crystal & symmetry & case & functional & remark & result & experimental value \\
\hline
Mg$_2$PN$_3$ & Cmc2$_1$ & - & strained cells' levels (r2SCAN, without spin-orbit coupling) & - & CBM deformation potential E$_{def}$ 6.0 eV & - \\
RhSbSe & P2$_1$3 & - & AMSET (on r2SCAN's bands) & - & μ$_e$ in the photodiode 40.6 cm² V⁻¹ s⁻¹; hole mobility in the photodiode 329.1 cm² V⁻¹ s⁻¹ & - \\
clinokurchatovite (CaMgB$_2$O$_5$) & - & - & Boltzmann equation in r2SCAN & - & off-diagonal share of the lattice thermal conductivity at room temperature from r2SCAN Boltzmann transport 13.78 %; r2SCAN Boltzmann-equation mean phonon linewidth relative to frequency at room temperature 1.43 %; κ$_l$,avg at room temperature (r²SCAN) 4.89 W/(m K) & - \\
stannite Cu2CdSiTe4 & I-42m & - & AMSET without the carriers' screening of phonons (r2SCAN's bands fitted to HSE06's, with spin-orbit coupling) & - & relative contribution of polar optical phonons to hole scattering in the pure crystal at 600 K 91 %; p-type power factor anisotropy at 600 K (AMSET, best-axis peak over worst-axis value at the same doping) 1.1; maximum p-type power factor along the best axis at 600 K from AMSET 26.9 μW/(cm K²); AMSET electrical conductivity at 600 K for a hole concentration of 10¹⁹ cm⁻³ 106 S/cm; μ$_p$ from AMSET at 600 K and 10¹⁹ holes/cm³ 66 cm² V⁻¹ s⁻¹ & - \\
(110)-oriented PbCu$_2$O$_2$ surface & C2/c & - & r²SCAN & - & surface formation energy 0.51 J m-2 & - \\
(103)-oriented Sc$_3$TiNi$_4$ surface & P4/mmm & no spin & r²SCAN & - & WF 3.56 eV & - \\
CdMnAl$_4$S$_8$ & P-4 & temperature: 300, mass of: Cd, mass: 65.4 & Boltzmann equation in r2SCAN+rVV10, with Cd's mass set to 65.4 & without scattering by spins & κ$_L$ along b at room temperature (r2SCAN, phonon BTE, modified mass for one element) 7.84 W/(m K); phonon thermal conductivity in the c direction at room temperature from the BTE with r2SCAN force constants and one element assigned a different mass 7.92 W/(m K) & - \\
AgCdCr$_4$Se$_8$ & F-43m & - & r²SCAN & - & maximum on-site magnetic moment 2.93 Bohr magnetons; magnetic polarization J 0.42 T; modulus of the electron spin polarization P(E$_F$) 58 %; min(E$_{non}$-FM) − E$_{FM}$ 25 meV per magnetic atom & - \\
V$_4$O$_5$(PO$_4$)$_2$ & P1 & - & r2SCAN+U & - & heat of formation -2.48 eV per atom & - \\
Ta$_5$Nb$_5$Mo$_2$ & P4/mmm & - & r²SCAN & - & B$_0$ 200 GPa & - \\
Cd$_3$TeSe$_2$ & Cc & - & r2SCAN+rVV10 & - & modulus of rigidity (G) 14 GPa; Young's modulus (Y) 39 GPa & - \\
Na$_2$PtSe$_2$ & Cmc2$_1$ & - & HSE06+D3 & - & V/N 20.8 Å^3/atom & - \\
YCu$_2$Te$_3$ & C2/m & - & Boltzmann equation in r2SCAN & - & off-diagonal share of the lattice thermal conductivity at room temperature from r2SCAN Boltzmann transport 6.42 %; r2SCAN Boltzmann-equation mean phonon linewidth relative to frequency at room temperature 2.61 % & - \\
CaAsP2 & P-1 & - & r²SCAN & - & MFP below which phonons contribute 50% of κ$_{lat}$ at room temperature (r²SCAN, BTE) 29.4 nm; 4-phonon to total scattering rate ratio for heat-carrying modes (phonon BTE, r2SCAN, 300 K) 6.6 %; increase in κ$_L$ from natural abundance to isotopically pure at room temperature in r2SCAN 0.4 % & - \\
Rb$_6$KO & C2/c & - & r²SCAN & - & modulus of rigidity (G) 1 GPa; Young's modulus (Y) 4 GPa & - \\
CaCdF4 & P4/mmm & - & r2SCAN+rVV10 & - & net magnetic moment μ 0.00 μB per atom & - \\
Ti3Al2 & I4/mmm & (103) surface & r²SCAN & - & WF 3.84 eV & - \\
LiTi$_4$O$_8$ & F-43m & - & r²SCAN & - & V/N 11.3 Å^3/atom & - \\
RbAu4Bi4 & P42/nmc & - & r2SCAN, with independent particles & - & k$_{film}$(248 nm) 2.12; thin-film refractive index (n) at λ = 248 nm 1.17 & - \\
Ca$_2$Cu$_3$O$_5$ & Cmmm & - & r2SCAN+U & - & maximum on-site magnetic moment 0.59 Bohr magnetons; magnetic polarization J 0.00 T & - \\
MgZnTeSe & R3m & - & Boltzmann equation in r2SCAN+rVV10 & - & off-diagonal share of the lattice thermal conductivity at room temperature from r2SCAN Boltzmann transport 0.00 %; highest-to-lowest directional ratio of lattice thermal conductivity κ$_l$ at room temperature obtained by solving the BTE with r2SCAN force constants 1.37; smallest eigenvalue of the κ$_L$ tensor at room temperature (r2SCAN-BTE) 11.01 W/(m K); r2SCAN Boltzmann-equation mean phonon linewidth relative to frequency at room temperature 0.90 %; direction-averaged lattice thermal conductivity κ$_L$ at room temperature from dispersion-corrected r2SCAN 13.7 W/(m K) & - \\
brownmillerite-type Sr$_2$Fe$_2$O$_5$ & Ima2 & - & r2SCAN+U+rVV10, with HSE06's ε∞ & - & static k value 17.1 & - \\
Sc$_2$GeI$_2$ & R-3m & temperature: 900, bands: hse06, carriers: holes, doping: 19 & strained cells' stresses (r2SCAN+rVV10) & - & longitudinal elastic constant supplied to AMSET 56 GPa & - \\
InGaTe & Imma & - & HSE06 & - & heat of formation -0.21 eV per atom & - \\
CoGa$_2$Al$_6$ & P-62m & - & r²SCAN & - & density 4.27 g cm⁻³; E$_{compound}$ − E$_{competing}$ phases 56 meV per atom; cohesive energy of the solid 3.67 eV per atom; density of states at the Fermi energy 0.24 per eV per atom & - \\
(100)-oriented Ti$_6$CrCo$_5$ surface & Cmmm & - & r²SCAN & - & surface formation energy 2.27 J m-2 & - \\
Co$_3$Al$_3$Si$_4$ & Im-3m & - & r²SCAN & - & B$_0$ 160 GPa & - \\
BaSi6N8 & Imm2 & temperature: 300, mass of: Ba, mass: 87.6 & Boltzmann equation in the hybrid HSE06, with Ba's mass set to 87.6 & - & HSE06 Boltzmann-transport mean phonon thermal conductivity at room temperature with mass substitution on one element 23.60 W/(m K); HSE06-BTE mean phonon thermal conductivity κ$_{ph}$ at room temperature with no isotope disorder and the mass of one element substituted 24.01 W/(m K); phonon ⟨Γ/ω⟩ at room temperature (HSE06, BTE, modified mass for one element) 0.57 %; κ$_C$/(κ$_P$ + κ$_C$) at room temperature (phonon BTE, HSE06, mass substitution on one element) 1.35 %; HSE06-BTE ratio of four-phonon to total scattering for heat-conducting modes at room temperature, with the mass of one atomic species altered 5.6 %; Λ$_{50}$% of κ$_L$ accumulation (300 K, BTE, HSE06, one element's mass changed) 49.7 nm & - \\
ZrTe$_4$ & P2$_1$/m & - & optB86b-vdW & - & V/N 32.9 Å^3/atom & - \\
Ba$_2$YGaTe$_5$ & Cmc2$_1$ & - & r²SCAN & - & V/N 36.3 Å^3/atom & volume = 34.73 Å³/atom (153 K, diffraction) \\
chromium sulfide chloride & Pmmn & - & r2SCAN+rVV10 & the magnetic order is undecided & maximum on-site magnetic moment 2.76 Bohr magnetons; magnetic polarization J 0.58 T; min(E$_{non}$-FM) − E$_{FM}$ 0.0 meV per magnetic atom & - \\
lutetium carbodiimide & R-3c & - & HSE06 & - & net magnetic moment μ 0.00 μB per atom & - \\